Simulation summary

Task: estimate the rev-vdW-DF2 result for Al2NP (P-3m1, trigonal).
Answer: minimum optical phonon frequency ω_min at the Γ point (imaginary modes negative) 143.8 cm-1

Task: estimate the optB88-vdW result for W2Mo2SeTe7 (Pm, monoclinic) ((001) biaxial strain, ε = -1%).
Answer: DOS near EF (about ±0.4 eV) 0.329 states/eV per atom

As measured, HfNi2 (Fd-3m) has a = 6.906 Å (diffraction).
Q: What does PBEsol give for cubic Laves phase HfNi2?
A: The crystallographic density Dx is 12.32 g/cm^3, the average nearest-neighbour interatomic distance is 2.555 Å, the cell parameter a is 6.833 Å and the avg. NN distance at the Ni site (6 neighbors) is 2.416 Å.

As measured, unstrained CoB (Pnma) has a volume of 7.86 Å³/atom (diffraction).
Q: What does LDA give for CoB (Pnma) (-2.4% uniaxial strain along [100])?
A: The volume is 7.3 A^3/atom.